Simulation summary

Compound & Space group & Case & Functional & V/N [A^3/atom] & experiment \\
\hline
body-centered cubic molybdenum & - & -1.6% biaxial strain in the (110) plane & PBEsol & 15 & unstrained Mo (Im-3m): volume = 15.58 Å³/atom (diffraction) \\
Ta$_{2}$CrRuN$_{2}$ & P4mm & - & LDA & 11 & - \\